First-principles data

| formula | symmetry | theory | remark | atomic volume [Å3/atom] | experiment |
|---|---|---|---|---|---|
| Hf₂NbC₃ | I4/mmm, No. 139 | PET-OMAD-S (machine-learned potential) | - | 11.8 | - |
| YScO₃ | Pnma, No. 62 | SevenNet-l3i5+D3(BJ) (machine-learned potential) | - | 12.3 | - |
| Mn3Cr3Fe5Si5 | R3m | TM | doubtful | 10.9 | - |
| FePd₃Ag | C2/m, No. 12 | EAM (force field) | doubtful: the cells may differ in a second way, such as a distortion that only some of them made, so their differences needn't come from the stated change | 14.6 | - |
| Cu₂HgSnSe₄ | Amm2, No. 38 | r²SCAN | - | 24.9 | Cu2HgSnSe4 (I-42m): volume = 24.25 Å³/atom (diffraction) |
| HfZr₃In₄N₈ | I4mm, No. 107 | GGA-PBEsol | - | 12.2 | - |
| KScTi₂O₆ | C2/c, No. 15 | MACE-MPA-0 (machine-learned potential) | - | 16.2 | - |
| ordered Ga₀.₅Al₀.₅N | Pca2₁, No. 29 | MACE-MPA-0 (machine-learned potential) | - | 11.2 | - |
| Zn₃Se₂S | I4̄m2, No. 119 | GGA-PBEsol | - | 21.3 | - |
| BaAgSn | P4/nmm, No. 129 | r2SCAN+SOC | - | 31.7 | - |
| MnFeAl₂ | I4̄m2, No. 119 | MACE-MPA-0 (machine-learned potential) | - | 13.1 | - |
| Tl₂InN₃O₆ | C2, No. 5 | GGA-PBEsol | - | 15.6 | - |
| Co₃Cu₂NiAl₆ | Pm, No. 6 | SG4 | - | 11.9 | - |
| AgCu₂Al₂In₂ | Amm2, No. 38 | r2SCAN+D4 | - | 17.0 | - |
| OsO2BrCl | Fmm2 | rev-vdW-DF2 | doubtful: it relaxed to a cell whose proportions differ from the given one's by over 8% | 20.0 | - |
| In4SbP3 | P-43m | r²SCAN | - | 27.9 | - |
| Ti₂CSb | P6₃/mmc, No. 194 | GGA-PBEsol | - | 14.5 | - |
| TiPtPd₂ | P4/mmm, No. 123 | r2SCAN+SOC | - | 14.8 | - |
| ordered PbSe₀.₅Te₀.₅ | C2/m, No. 12 | GGA-PBEsol | - | 30.9 | - |
| RuPSe | P2₁/c, No. 14 | r²SCAN | - | 16.4 | - |
| FeCo4Cu3 | Pmmm | GGA-PBEsol | - | 10.9 | - |
| CrRu₅Al₄ | P4/mmm, No. 123 | r²SCAN | - | 13.2 | - |
| Pd₈Si | I4/mmm, No. 139 | PET-MAD-S 1.6 (machine-learned potential) | - | 14.6 | - |
| Ca₂InGaN₂ | P4mm, No. 99 | r²SCAN | - | 17.1 | - |
| PtSnTe | Pca2₁, No. 29 | GGA-PBEsol | - | 22.8 | - |
| Cs₂Mg₂Zn₆As₃P₃ | C2, No. 5 | GGA-PBEsol | - | 22.5 | - |
| Cu4Mg2SiGeSe3S5 | Cm | r²SCAN | - | 20.0 | - |
| SrHgO₂ | R3̄m, No. 166 | r²SCAN | - | 20.4 | SrHgO2 (P3221): volume = 20.14 Å³/atom (diffraction) |
| Sr₆SeTe₅ | C2/m, No. 12 | GGA-PBEsol | - | 35.1 | - |
| Mn4Fe7RhSi4 | P-43m | PET-OMat-S (machine-learned potential) | - | 11.1 | - |
| BaSiF₆ | Fm3̄m, No. 225 | r2SCAN+D4+SOC | - | 19.5 | BaSiF6 (R-3m): volume = 13.08 Å³/atom (diffraction) |
| KMgSbCl6 | P312 | HSE | - | 30.4 | - |